- ordered Ga<sub>0.75</sub>Al<sub>0.25</sub>As (Pmm2, #25), biaxially strained by +1% in the (100) plane: DFT-PBEsol calculated band gap 0.57 eV; vs experimental value: Ga0.75Al0.25As (alloy, F-43m): band gap 1.81 eV (film, 300 K, direct, reflectivity)
- ordered SrZr<sub>0.5</sub>Ti<sub>0.5</sub>O<sub>3</sub> (Amm2, #38): DFT-PBE (remark: doubtful) harmonic average of the effective mass of holes over crystal directions 1.379 m0
- rock-salt GeSe (Fm-3m): DFT-PBEsol Voigt–Reuss–Hill shear modulus 48.21 GPa, Young's modulus E in the Hill approximation 116.9 GPa, c<sub>11</sub> 189.5 GPa, c<sub>12</sub> 6.97 GPa, c<sub>44</sub> 30.53 GPa, Poisson's ratio ν<sub>H</sub> in the Hill approximation 0.213
- CsH<sub>2</sub>PO<sub>4</sub> (P2<sub>1</sub>/m, #11), biaxially strained by +1.5% in the (001) plane: revPBE+D3(BJ) (remark: doubtful) harmonic average of the effective mass of holes over crystal directions 5.896 m0
- GeSnO<sub>3</sub> (Amm2, #38): PET-OMat-S (machine-learned potential) (remark: without LO-TO splitting) highest-frequency Γ mode without LO–TO splitting 662 1/cm
- ordered W<sub>0.5</sub>Mo<sub>0.5</sub>Se<sub>1.5</sub>Te<sub>0.5</sub> (P3m1, #156), -2.25% [11-20] uniaxial strain: PBE0 calculated E<sub>g</sub>^dir 1.977 eV
- MnCoGe (P63/mmc): DFT-PBEsol atomic volume 11.8 Å3/atom
- V<sub>4</sub>Rb<sub>2</sub>O<sub>7</sub> (P-31m, #162): DFT (r2SCAN) net spin moment 0.62 μ_B/atom
- CaBrCl (P2/m, #10), biaxially strained by -1.2% in the (001) plane: DFT-PBEsol calculated band gap 4.70 eV
- CdRbBr<sub>3</sub> (P6<sub>3</sub>/mmc, #194): DFT-PBEsol calculated E<sub>g</sub>^dir 2.683 eV
- CdSnO<sub>2</sub>, 2D sheet: DFT (r2SCAN) calculated E<sub>g</sub>^dir 2.533 eV
- ordered HfVSi<sub>1.5</sub>Ge<sub>0.5</sub> (Pm, #6), constrained to the Ti<sub>2</sub>V<sub>2</sub>Si<sub>3</sub>Ge lattice: DFT (r2SCAN) mean nearest-neighbour (NN) spacing 2.439 Å, average Hf-site bond length (7 nearest neighbors) 2.628 Å
- Ga5P3AsSb (Cm): PET-OMAD-S (machine-learned potential) lowest zone-centre optic mode frequency (negative when imaginary) 39.14 1/cm
- buetschliite (CaK<sub>2</sub>C<sub>2</sub>O<sub>6</sub>): DFT-PBEsol cell parameter a 5.376 Å, cell length c 18.00 Å, mass density 2.635 g/cm³, mean nearest-neighbour (NN) spacing 1.665 Å, shortest K–neighbor distance in the first coordination shell 2.817 Å, largest K–ligand distance in the first coordination shell 2.951 Å; vs experimental value: a = 5.387, c = 18.16 Å (diffraction), density 2.61 g/cm³ (buetschliite)
- Cd<sub>2</sub>Zn<sub>2</sub>LaNaP<sub>4</sub> (Pm, #6), uniaxial strain ∥ [010]: +3%, transverse dimensions constant: CHGNet 0.3.0 (machine-learned potential) strain energy 4.864 meV atom⁻¹, uniaxial stress (tension positive) 2.280 GPa
- LaBaLiTeO<sub>6</sub> (F-43m, #216): DFT-PBE conduction-band effective mass 0.87 m0
- Al<sub>2</sub>NAs (P3m1, #156), pressurized to 2 GPa: DFT (r2SCAN) density of states within about 0.4 eV of the Fermi energy 0.214 states/eV per atom
- Ni<sub>5</sub>Ti<sub>3</sub> (Im-3m, #229): SevenNet-l3i5 (machine-learned potential) ΔE<sub>f</sub> -0.35 eV atom⁻¹
- Sr2IrCrO6 (P4/mmm): DFT (r2SCAN) highest spin magnetic moment among all atomic sites 2.560 μ_B
- NiBe<sub>3</sub>RbF<sub>9</sub> (P-6c2, #188): PBE+U ΔE<sub>f</sub> -3.27 eV atom⁻¹
- SnPSe<sub>3</sub> (P2<sub>1</sub>/c, #14), -3% [100] uniaxial strain: HSEsol calculated E<sub>g</sub>^dir 1.953 eV; vs experimental value: unstrained SnPSe3 (P21/c): band gap 1.73 eV (single crystal)
- ScGaCl<sub>6</sub> (R3, #146): PET-OMat-S+D3(BJ) (machine-learned potential) lowest zone-centre optic mode frequency (negative when imaginary) 84.74 1/cm
- PbSiSb<sub>2</sub> (R3m, #160): rev-vdW-DF2 density of states within about 0.2 eV of the Fermi energy 0.299 states/eV per atom, Fermi velocity averaged over the Fermi surface 5.112 10⁵ m/s
- WTaN<sub>2</sub> (Pmm2, #25), biaxially strained by -0.75% in the (001) plane: DFT (r2SCAN) atomic volume 10.4 Å3/atom